Computed values

When Mg2Hf5O12 in P-1 is calculated with DFT-HSE06, the calculated band gap is 6.33 eV. When Mo8Re4CdSb2 in I4/mmm is calculated with DFT-r2SCAN, the calculated band gap is 0.00 eV. When Cs4TeO5 in I4 is calculated with DFT-HSE06, the calculated band gap is 3.48 eV. When Pa3TlO8 in P-3m1 is calculated with r2SCAN+rVV10, the calculated band gap is 2.57 eV. We ran DFT-HSE06 on TaBiCaSrO6 in P21 and found that its calculated band gap is 3.87 eV. We ran r2SCAN+U on Fe2Se3O10 in C2/c and found that its calculated band gap is 2.48 eV. We ran DFT-HSE06 on Sn3GeSe4 in Pm and found that its calculated band gap is 0.95 eV. We ran DD-r2SCANH with spin-orbit coupling on Ge3MoTe3O2F16 in C2 and found that its calculated band gap is 3.69 eV. When Ir8PdBa7F48 in P1 is calculated with DFT-r2SCAN, the calculated band gap is 0.08 eV. We ran DFT-PBEsol on ScKO2 in R-3m and found that its calculated band gap is 3.62 eV. When RbCuHfS3 in Cmcm is calculated with DFT-HSE06, the calculated band gap is 1.66 eV. Experiment gives it a band gap of 1.7 eV (powder, diffuse reflectance). We ran DFT-HSE06 on Zn8P2SeS3Br2 in P-4 and found that its calculated band gap is 2.70 eV. We ran r2SCANh on NaCaMg4Cr4Si5O24As in I-4c2 and found that its calculated band gap is 4.57 eV. When KLiRa7Ni7C16 in Pm is calculated with DFT-r2SCAN, the calculated band gap is 0.18 eV. We ran DFT-HSE06 on Ga5CoO9 in P-1 and found that its calculated band gap is 4.12 eV. We ran DFT-r2SCAN on RuWB4 in P-6m2 and found that its calculated band gap is 0.00 eV. When Fe2MnSi in Ama2 is calculated with DFT-r2SCAN, the calculated band gap is 0.00 eV. When Bi2Mg5Se2 in I-42d is calculated with DFT-HSE06, the calculated band gap is 1.17 eV. We ran GW (G0W0@r2SCAN) on Mg4N2S in Fd-3m and found that its calculated band gap is 3.98 eV. We ran DFT-HSE06 on LaAgTa2O7 in Imma and found that its calculated band gap is 2.90 eV. When V8Bi7TlO32 in P2 is calculated with DD-r2SCANH with spin-orbit coupling, the calculated band gap is 2.75 eV. We ran DFT-HSE06 on In2BiLaS6 in Pmn21 and found that its calculated band gap is 2.35 eV. When MgBr2 in P-31m is calculated with DFT-HSE06, the calculated band gap is 4.16 eV. When MgBr2 (P-3m1) is measured, the band gap is 8.2 eV. We ran DFT-HSE06 on Ga3Cu3Ir7Ti7Li3Sb4 in R3 and found that its calculated band gap is 1.34 eV.